Calculated properties

crystal & space group & theory & cell volume per atom [Å^3/atom] & measured \\
\hline
CO2 & Fd-3m & PBEsol+U & 10 & CO2 (Pa-3): volume 14.82 Å³/atom (150 K, diffraction) \\
Ge₄S₃Se & Cmmm, No. 65 & GGA-PBE & 21 & - \\